formula  space group  system  expt.  method  remark  result
Eu2SmGa11  C2/m  -  -  PBE+U  -  atomic volume 20.7 Å^3/atom
otavite (CdCO₃)  -  +4.5% biaxial strain in the (0001) plane, other dimensions held  -  HSE06@PBE  -  calculated minimum direct energy gap 4.947 eV
WMoS3Se  P3m1  +2% biaxial strain in the (0001) plane  -  rev-vdW-DF2  -  me* 0.43 m_e
ordered In₀.₅Ga₀.₅S₀.₅Se₀.₅  R3m  -  -  PBE+D3  -  elastic constant C13 12.41 GPa; elastic constant C33 45.54 GPa; elastic constant C44 11.87 GPa
Rb₃Cl₂Br  P6̄m2  +2.4% uniaxial strain along [0001], other dimensions held  -  PBE+D3(BJ)  -  calculated energy band gap 4.11 eV
Hf₃Se₄Te₂  P3̄m1  -  -  SCAN  doubtful: it includes the strain energy of another functional's geometry  formation enthalpy -1.26 eV/atom
ZrWC  P3m1  -  -  DFT (PBE)  -  min. optical phonon freq. at Γ (imag. as negative) 128.6 1/cm
La₂NiO₄  Fmmm  -2.4% biaxial strain in the (110) plane  -  DFT (PBEsol)  -  net magnetic moment μ 0.00 μ_B/atom
EuTe  Fm-3m  -  ordered moment = 6.94 μB (NaCl type, for Eu, extrapolated to 0 K)  DFT (PBEsol)  -  mean Fermi speed 1.568 10⁵ m/s; largest atomic spin magnetic moment 6.597 Bohr magnetons
Ga₆SbBi₅  Cm  -4.5% uniaxial strain along [010], other dimensions held  -  DFT (PBEsol)  -  density of electronic states g(E) within roughly 0.4 eV on either side of the Fermi level 0.089 states/eV per atom; σ (uniaxial, tension positive) -3.899 GPa
tetragonal LaOBiS₂  -  -  -  vdW-DF-cx  without LO-TO splitting  highest phonon wavenumber at q = 0 (without LO–TO splitting) 497 1/cm
ordered AlP₀.₅As₀.₅  P3m1  +1% biaxial strain in the (0001) plane  -  DFT-LDA  -  lattice strain perpendicular to the (0001) planes -0.538 %
Ru₂Co₃Al₅  P6̄m2  -  -  SevenNet-0 (machine-learned potential)  -  formation enthalpy 0.00 eV/atom
gamma-CuBr  -  -  volume = 23.09 Å³/atom (diffraction)  PET-OMAD-S (machine-learned potential)  -  atomic volume 21.8 Å^3/atom
MoSiC₂  P4̄m2  +1% biaxial strain in the (001) plane  -  PET-OMAD-S (machine-learned potential)  -  atomic volume 11.6 Å^3/atom
ordered Ta₀.₅Nb₀.₅P  P6̄m2  -  -  DFT-LDA  -  density of electronic states g(E) within roughly 0.2 eV on either side of the Fermi level 0.185 states/eV per atom; mean Fermi speed 3.488 10⁵ m/s
LuGe₂TaO₆  Fm3̄m  -  -  mBJ  doubtful  hole effective mass (harmonic mean over directions) 1.808 m_e
SiO₂  P6₃22  at 2 GPa  SiO2 (P42/mnm) at ambient pressure: highest zone-centre phonon = 966.2 cm⁻¹ (Raman)  PBEsol+D3(BJ)  without LO-TO splitting  highest phonon wavenumber at q = 0 (without LO–TO splitting) 1285 1/cm
ordered PbHf₀.₅Ti₀.₅O₃  Pmm2  -  -  DFT (PBE)  -  formation enthalpy -2.46 eV/atom
Eu₃Ni₆Ga₂  Im3̄m  -  -  PBE+U  -  a-axis length 9.093 Å
BiSbSe₂Te  R3m  -  -  MACE-MPA-0+D3(BJ) (machine-learned potential)  -  atomic volume 29.1 Å^3/atom
SrFe₂HfO₆  R32  -  -  DFT (PBEsol)  doubtful  atomic volume 10.6 Å^3/atom
ordered Hf₁.₅Zr₁.₅N₂O₃  Cm  -  -  r2SCAN meta-GGA  -  formation enthalpy -3.03 eV/atom
tetragonal PbTiO3  P4mm  -  -  DFT (PBEsol)  -  min. optical phonon freq. at Γ (imag. as negative) 87.42 1/cm